Computed values

According to HSE12s+SOC, CaLiScIn (F-43m, cubic) (remark: without LO-TO splitting) has a highest zone-center phonon of 279 cm-1.
According to HSE06, ordered Cs1.5Rb0.5Te (P-4m2, tetragonal) (-0.75% (001) biaxial strain) (remark: without LO-TO splitting) has a highest zone-center phonon of 78 cm-1.
According to PET-OMat-S+D3(BJ) (machine-learned potential), CdGa4P4Se (R3m, rhombohedral) (remark: without LO-TO splitting) has a highest zone-center phonon of 371 cm-1.
At the r2SCAN level, ordered Rb0.5Li0.5GaS2 (I-4, tetragonal) (remark: without LO-TO splitting) shows a highest zone-center phonon of 366 cm-1.
At the HSE06 level, FrFeF6 (R-3, rhombohedral) (remark: without LO-TO splitting) shows a highest zone-center phonon of 685 cm-1.
At the r²SCAN+D3(BJ) level, ordered W0.5Mo0.5S1.5Se0.5 (P3m1, trigonal) (remark: without LO-TO splitting) shows a highest zone-center phonon of 468 cm-1.
According to PET-OMat-S (machine-learned potential), Sc3Co6AlIn2 (C2/m, monoclinic) (remark: without LO-TO splitting) has a highest zone-center phonon of 308 cm-1.
At the PET-OMAD-S (machine-learned potential) level, ordered Mg0.4Cd0.4Zn0.2Te (R3m, rhombohedral) (remark: without LO-TO splitting) shows a highest zone-center phonon of 272 cm-1.
According to MACE-MPA-0 (machine-learned potential), VNb (P4/nmm) (remark: without LO-TO splitting) has a highest zone-center phonon of 236 cm-1.
According to SOGGA, YSc2InN4 (P4/mmm, tetragonal) (-1% (001) biaxial strain) (remark: without LO-TO splitting) has a highest zone-center phonon of 542 cm-1.
According to PBEsol, Sn2Ge9Si (P3m1, trigonal) (remark: without LO-TO splitting) has a highest zone-center phonon of 368 cm-1.
At the PBEsol level, ScTiAu2 (P4/mmm, tetragonal) (remark: without LO-TO splitting) shows a highest zone-center phonon of 244 cm-1.
At the r2SCAN level, NbIr3 (Pm-3m, cubic) (+2% uniaxial deformation along [110]) (remark: without LO-TO splitting) shows a highest zone-center phonon of 173 cm-1.
According to PET-OMat-S (machine-learned potential), NaLi2As (Fm-3m) (remark: without LO-TO splitting) has a highest zone-center phonon of 317 cm-1.
At the r2SCAN level, Ba3In2O6 (I4/mmm, tetragonal) (uniaxial strain ∥ [110]: +2%, transverse dimensions constant) (remark: without LO-TO splitting) shows a highest zone-center phonon of 565 cm-1.
According to r2SCAN, cesium tetrahydroaluminate (F-43m, cubic) (remark: without LO-TO splitting) has a highest zone-center phonon of 1804 cm-1.
At the PBEsol level, R-niobia (+3.6% shear deformation between [010] and [001]) (remark: without LO-TO splitting) shows a highest zone-center phonon of 813 cm-1. As measured, unstrained Nb2O5 (N, C2/m) has a highest zone-centre phonon of 995 cm⁻¹ (298 K).
According to LDA, Se (P21) (remark: without LO-TO splitting) has a highest zone-center phonon of 242 cm-1. Experimentally, Se (trigonal, P3121) has a highest zone-centre phonon of 29.5 meV (A1 mode, Raman).
At the r2SCAN level, Cs2PdSe2 (Immm, orthorhombic) (in the Cs2PdS2 lattice) (remark: without LO-TO splitting) shows a highest zone-center phonon of 247 cm-1.
According to HSE06, LiInTe2 (P-3m1) (-0.75% uniaxial strain along [11-20]) (remark: without LO-TO splitting) has a highest zone-center phonon of 241 cm-1.
At the PET-OMAD-S (machine-learned potential) level, Sr2Ir (Fm-3m) (remark: without LO-TO splitting) shows a highest zone-center phonon of 135 cm-1.
According to PBEsol, SnGeSi4 (I-4m2, tetragonal) (+2.4% shear deformation between [110] and [001]) (remark: without LO-TO splitting) has a highest zone-center phonon of 462 cm-1.
At the PBEsol level, Hf2RhAg3 (P4mm) (remark: without LO-TO splitting) shows a highest zone-center phonon of 178 cm-1.
According to MACE-MPA-0 (machine-learned potential), ordered TiTaSi0.25Ge0.75 (Amm2, orthorhombic) (remark: without LO-TO splitting) has a highest zone-center phonon of 343 cm-1.
According to PET-OMAD-S (machine-learned potential), Sc2PdAu (P4/mmm, tetragonal) (remark: without LO-TO splitting) has a highest zone-center phonon of 259 cm-1.
At the r2SCAN level, Na2PbCl4 (Cmmm) (remark: without LO-TO splitting) shows a highest zone-center phonon of 200 cm-1.
According to r²SCAN+D3(BJ)-ATM, LaHfNbO6 (P-31c, trigonal) (remark: without LO-TO splitting) has a highest zone-center phonon of 723 cm-1.
At the r2SCAN level, TiMoP2 (P-3m1) (remark: without LO-TO splitting) shows a highest zone-center phonon of 415 cm-1.
According to MACE-MPA-0 (machine-learned potential), ordered In0.25Al0.75P0.75As0.25 (Pm, monoclinic) (in the GaAl3P3As lattice) (remark: without LO-TO splitting) has a highest zone-center phonon of 451 cm-1.
At the MACE-MPA-0 (machine-learned potential) level, rock salt indium(III) nitride (Fm-3m, cubic) (+6.75% shear deformation between [110] and [001]) (remark: without LO-TO splitting) shows a highest zone-center phonon of 213 cm-1. As measured, InN (F-43m) has a highest zone-centre phonon of 457 cm⁻¹ (film, Raman scattering).
According to PBEsol, KLiSe (P-6m2, hexagonal) (remark: without LO-TO splitting) has a highest zone-center phonon of 377 cm-1.
According to r2SCAN, Al4SiC4 (P63mc) (+0.75% biaxial strain in the (0001) plane) (remark: without LO-TO splitting) has a highest zone-center phonon of 916 cm-1.